orthorhombic ordered Mg0.25Cd0.75Se (space group Amm2, #38) (uniaxially strained by +3% along [100], zero transverse strain) was studied in r2SCAN, where its harmonic mean of the directional hole effective masses equals 0.323 m₀, its ΔE vs. the undeformed cell equals 5.957 meV atom⁻¹ and its uniaxial normal stress (compression negative) equals 2.227 GPa. Within HSE06, In3GaAl4O12 (space group R3) is found to have a computed energy band gap of 4.5 eV. triclinic MnO6W2 (space group P1, #1) was studied in PBE+U, where its volume equals 12 Å^3/atom. Within GW (G0W0@PBE), tetragonal BiHf2NaO6 (space group P4mm, #99) is found to have a computed direct gap Eg,dir of 3.917 eV. rhombohedral BiLi2NbO6 (space group R3, #146) (biaxially strained by -1.5% in the (0001) plane) was studied in PBE0@PBE, where its computed direct gap Eg,dir equals 4.028 eV. La2FeAlO6 (space group Fm-3m) was studied in PBE, where its net magnetic moment μ equals 0.5 μB per atom. monoclinic ordered Ge0.5Si0.5O2 (space group P2_1/c, #14) was studied in rigid-ion Morse (force field), where its volume equals 9 Å^3/atom. TiW (space group Cmmm) (+1.6% biaxial strain in the (010) plane, other dimensions held) was studied in WC, where its N(E) within ~0.2 eV of EF equals 1.464 states/eV per atom and its mean magnitude of the group velocity on the Fermi surface equals 3.817 10⁵ m/s. Within MACE-MPA-0 (machine-learned potential), MgZn2-type Mn2Th (strained +3% in shear between [0001] and [1-100]) is found to have a ΔE vs. the undeformed cell of 0.876 meV atom⁻¹ and a stress in shear of 0.542 GPa. Within PET-OMat-S (machine-learned potential), Ag3Cu2NiSn2 (space group Pm) (-1.5% biaxial strain in the (001) plane) is found to have a ΔE vs. the undeformed cell of 2.534 meV atom⁻¹ and an average of the two in-plane principal stresses (tension taken as positive) of -1.593 GPa. Ru4HgPb (space group P-6m2) was studied in MACE-MPA-0 (machine-learned potential), where its E_form equals 0.7 eV per atom. Within PBE+U, CsGdMnSe3 (space group Cmcm) is found to have a max. atomic spin moment ms of 6.870 Bohr magnetons. Within GW (G0W0@PBE), monoclinic AlGaN2O8 (space group C2, #5) is found to have a computed direct gap Eg,dir of 7.018 eV. Sc8AlInN10 (space group P2/m) was studied in LDA, where its volume equals 11 Å^3/atom. trigonal C2GaV (space group P3m1, #156) (-0.75% uniaxial strain parallel to [0001]) was studied in PBE, where its me* equals 6.15 m₀. orthorhombic HfN3NbZr (space group Imm2, #44) (biaxially strained by +2.25% in the (100) plane) was studied in revPBE, where its volume equals 12 Å^3/atom. Within PET-OMAD-S (machine-learned potential), ScGaP2O8 (space group P-4) (+1% biaxial strain in the (001) plane) is found to have a volume of 17 Å^3/atom. Within PBEsol, tetragonal Cl6CsNaPb2 (space group P4/mmm, #123) is found to have a harmonic mean of the directional hole effective masses of 0.183 m₀. VHfCN (space group P4/mmm) was studied in PBE, where its N(E) within ~0.2 eV of EF equals 0.659 states/eV per atom, its mean magnitude of the group velocity on the Fermi surface equals 4.182 10⁵ m/s, its spin polarization around the Fermi energy equals 11.07 %, its Voigt–Reuss–Hill shear modulus equals 174.0 GPa, its isotropic Young's modulus in the Voigt–Reuss–Hill (VRH) scheme equals 424.9 GPa and its elastic stiffness coefficient c11 equals 436.8 GPa. rhombohedral NiV3Zr2 (space group R-3m, #166) was studied in WC, where its N(E) within ~0.2 eV of EF equals 1.134 states/eV per atom. Within r2SCAN, beta-Si3N4 (space group P63/m) (+3.6% uniaxial strain along [1-100], other dimensions held) (remark: doubtful) is found to have a me* of 0.70 m₀. In experiments on Si3N4 (amorphous), the electron mass is 0.5 m_e (film, approximate value). Within PET-OMat-S (machine-learned potential), epsilon-Ag3Sn (space group Pmmn) (+1.5% uniaxial strain along [100]) is found to have a volume of 20 Å^3/atom. In experiments on unstrained Ag3Sn (Pmmn), the volume is 18.49 Å³/atom (diffraction). Within r2SCAN, β-GeTe is found to have a VRH Poisson's ratio of 0.162, a longitudinal wave speed cL in a polycrystal of 4.255 km/s, a transverse elastic wave velocity in the polycrystal of 2.704 km/s and an elastic-constant Debye temperature TD of 296.4 K. As measured, GeTe (R3m) has a Poisson's ratio of 0.27 (resonant ultrasound spectroscopy at room temperature), a longitudinal speed of sound of 3437 m/s and a transverse speed of sound of 1.74 km/s (polycrystal, 300 K, resonant ultrasound). As measured, GeTe (trigonal, distorted NaCl, R3m) has a Debye temperature of 205 K (calorimetric, 3-D Debye fit to heat capacity, 50 K to room temperature). A two-dimensional crystal of NbTe4W was studied in MACE-MPA-0 (machine-learned potential), where its average in-plane Young's modulus of the sheet equals 64.16 N/m. hexagonal Al2GaInN4 (space group P-6m2, #187) was studied in PBEsol, where its volume equals 12 Å^3/atom. rhombohedral AlO3Sc (space group R3c, #161) (biaxially strained by +1.5% in the (0001) plane) was studied in rigid-ion Morse (force field), where its lowest zone-center optical phonon frequency (negative if imaginary) equals 206.1 cm^-1. Within PBEsol, scrutinyite-type O2Sn (remark: doubtful) is found to have an ε(0) of 13. Experiment gives O2Sn (cassiterite, P42/mnm) a static permittivity of 14 (natural mineral, dielectric-liquid separation method). Within r2SCAN, tetragonal Al2C2La3Mn3 (space group P-4m2, #115) (P = 8 GPa) is found to have a computed energy band gap of 0.0 eV. monoclinic NbSe4W (space group Cm, #8) was studied in rev-vdW-DF2, where its N(E) within ~0.2 eV of EF equals 0.516 states/eV per atom. Within rSCAN, cubic Fe (space group Fm-3m, #225) (remark: doubtful) is found to have a N(E) within ~0.2 eV of EF of 1.547 states/eV per atom and a mean magnitude of the group velocity on the Fermi surface of 3.895 10⁵ m/s. Within r²SCAN+rVV10, trigonal ordered WS1.75Se0.25 (space group P3m1, #156) (biaxially strained by +1.6% in the (0001) plane) is found to have a ΔE vs. the undeformed cell of 8.599 meV atom⁻¹ and an average of the two in-plane principal stresses (tension taken as positive) of 4.562 GPa. orthorhombic Fe3Mn2 (space group Fmmm, #69) was studied in MEAM (force field), where its lowest zone-center optical phonon frequency (negative if imaginary) equals 67.75 cm^-1.